First-principles data

YAgSe2 (C2/m), +1.5% biaxial strain in the (100) plane; DFT-PBEsol; V/N: 25.2 Å3/atom
Ag$_8$Cu (P$\bar{3}$m1); DFT-r2SCAN; V/N: 16.7 Å3/atom
Rh$_5$Co (P4/mmm), [001] axis strained uniaxially by -2%; MACE-MPA-0 (machine-learned potential); V/N: 13.7 Å3/atom
niobium diphosphide (C2/m); N12; V/N: 15.1 Å3/atom
SrHOCl (P6$_3$mc); SevenNet-l3i5 (machine-learned potential); V/N: 19.2 Å3/atom
sulphur dioxide (Cc); r2SCAN+D3(BJ); V/N: 17.9 Å3/atom [measured: SO2 (Aea2): volume = 18.45 Å³/atom (143 K, diffraction)]
PdPt6 (C2/m); DFT-PBEsol; V/N: 14.9 Å3/atom
Na$_2$I$_3$Br (C2/m); DFT-PBEsol; V/N: 38.7 Å3/atom
TaAu$_2$ (Immm); DFT-HSE06; V/N: 17.1 Å3/atom
TiNb$_3$CN$_3$ (P3m1), biaxially strained by +0.8% in the (0001) plane; DFT-PBEsol; V/N: 10.6 Å3/atom
BaAuGe$_3$ (I4mm); DFT-r2SCAN; V/N: 22.7 Å3/atom
K$_2$CdSnBr$_6$ (R3); AM05; V/N: 35.0 Å3/atom